Computed values

v2-sregTM gives cubic carbon (C) (No. 227) (-0.5% uniaxial strain along [110]) a computed smallest direct gap of 5.637 eV. In experiments on unstrained C (diamond, Fd-3m), the smallest direct gap is 7.02 eV (single crystal, 295 K, type IIb, optical). HSE06 hybrid DFT predicts that rhombohedral NaAg2GaCl6 (No. 146) has a computed smallest direct gap of 3.639 eV. PET-OMat-S (machine-learned potential) gives tetragonal Hf2FeCoAl8 (No. 139) a shear modulus (Hill average) of 60.09 GPa, a Young's modulus (Hill average) of 153.6 GPa, an elastic constant C11 of 177.8 GPa, an elastic constant C12 of 78.16 GPa, an elastic constant C13 of 92.29 GPa and an elastic constant C33 of 156.8 GPa. r2SCAN+D3(BJ) gives monoclinic germanium ditelluride (GeTe2) (No. 14) (at 1.5 GPa) a longest distance from Ge to its first shell of neighbours of 2.618 Å and a change in volume of -8.263 %. r2SCAN0 gives tetragonal magnesium boronitride (Mg3BN3) (No. 123) (-1.5% biaxial strain in the (001) plane) a volume of 10.2 Å³ per atom. Experimentally, unstrained Mg3BN3 (P63/mmc) has a volume of 12.46 Å³/atom (diffraction). DFT (PBEsol) predicts that tetragonal Ba4Mn4Sn3Ge (No. 107) (remark: not the ground state) has a density of states within about 0.4 eV of the Fermi level of 0.845 states/eV per atom, a spin polarisation near the Fermi level of -25.35 %, a shear modulus (Hill average) of 18.80 GPa, a Young's modulus (Hill average) of 47.29 GPa, an elastic constant C11 of 67.57 GPa and an elastic constant C12 of 19.78 GPa. r2SCAN meta-GGA gives Y2HfZrN2O4 (C2) a computed band gap of 2.88 eV. PET-OMat-S (machine-learned potential) predicts that tetragonal CsRbCaCl4 (No. 107) has a volume of 35.8 Å³ per atom. DFT (PBEsol) gives trigonal Cd3HgSe2Te2 (No. 156) an elastic constant C44 of 11.96 GPa, a Poisson's ratio (Hill average) of 0.363, a longitudinal speed of sound in a polycrystal of 3.178 km/s, a transverse speed of sound in a polycrystal of 1.474 km/s and an elastic Debye temperature of 157.0 K. DFT (PBEsol) predicts that LaInGaAl2 (Cmcm) has a density of states within about 0.4 eV of the Fermi level of 0.469 states/eV per atom, a highest zone-centre vibration of the computed cell of 291.4 cm⁻¹ and an energy of mixing from LaGa2Al2 and LaIn2Al2 in the I4/mmm structure of 6.092 meV/atom. DFT (PBEsol) predicts that HfZr4Cu (P4/mmm) (remark: doubtful) has a Drude plasma energy (along c) of 3.192 eV. DFT (PBEsol) gives monoclinic MgGeP2O8 (No. 12) a static dielectric constant of 8.9. PET-MAD-S 1.6+D3(BJ) (machine-learned potential) gives monoclinic MgZnPb2Br8 (No. 12) (-4.5% uniaxial strain along [010], other dimensions held) (remark: without LO-TO splitting) a highest zone-center phonon frequency of 253 cm⁻¹. SevenNet-0 (machine-learned potential) gives Ca6MgCd3Ga2 (I4mm) a volume of 27.7 Å³ per atom. PET-OMAD-S (machine-learned potential) gives Be2Sn2PAs3 (C2) a formation energy of -0.18 eV per atom. PET-OMAD-S (machine-learned potential) predicts that orthorhombic RuCu2Al (No. 47) has a lowest optical phonon at the zone centre (negative if imaginary) of 128.6 cm⁻¹. G0W0+BSE gives B1 magnesium selenide a refractive index at 589 nm with excitons of 2.761. When it is measured, the refractive index is 2.44 (rock salt, at 589 nm). HSE06 hybrid DFT predicts that tetragonal Ti3Sn (No. 123) has a computed band gap of 0.00 eV. DFT (PBEsol) predicts that tetragonal SrCaZn (No. 129) has a formation energy of -0.08 eV per atom. DFT (PBEsol) gives tetragonal Cs2HgSiSe4 (No. 82) a formation energy of -0.78 eV per atom. DFT (PBEsol) predicts that Ba2SrPbPt2O6 (Cm) (-1.6% biaxial strain in the (010) plane) has an energy relative to the unstrained cell of 5.499 meV/atom and a mean in-plane stress, positive in tension of -3.511 GPa. r2SCAN meta-GGA gives orthorhombic silver(I) dicyanamide (AgC2N3) (No. 62) (-3% uniaxial strain along [001], other dimensions held) a mean distance to the nearest neighbour of 1.339 Å, a shortest distance from C to its first shell of neighbours of 1.167 Å and a longest distance from C to its first shell of neighbours of 1.288 Å. HSE06 hybrid DFT predicts that AgLiCdO2 (C2/m) has a computed smallest direct gap of 1.132 eV. DFT-LDA predicts that monoclinic ZnGePAs (No. 9) has a mean electron effective mass of 0.05 electron masses. DFT-LDA gives ZnTe (F-43m) (-1% biaxial strain in the (001) plane) a volume of 26.5 Å³ per atom. When unstrained ZnTe (F-43m) is measured, the volume is 28.22 Å³/atom (diffraction). r2SCAN meta-GGA predicts that monoclinic La4PAsSb2 (No. 10) (+1% uniaxial strain along [001]) has a computed band gap of 0.00 eV. HSE06 hybrid DFT predicts that tetragonal MgPb2S2Se (No. 139) has a formation energy of -0.82 eV per atom. DD-RSH-CAM predicts that InGaAlN3 (Cm) (+1.6% biaxial strain in the (010) plane) has a computed band gap of 2.42 eV. r2SCAN meta-GGA gives cubic SnC2N4 (No. 224) (remark: without LO-TO splitting) a highest zone-center phonon frequency of 2402 cm⁻¹. HSE06+D3(BJ) predicts that trigonal ZrPtS3Te (No. 156) (-0.5% biaxial strain in the (0001) plane) has a computed smallest direct gap of 0.941 eV, an energy relative to the unstrained cell of 0.580 meV/atom and a mean in-plane stress, positive in tension of -0.852 GPa. SG4 gives Na2TlPS4 (I-42m) (remark: without LO-TO splitting) a highest zone-center phonon frequency of 528 cm⁻¹. GLLB-SC gives delafossite YCuO2 (R-3m) a computed smallest direct gap of 5.346 eV.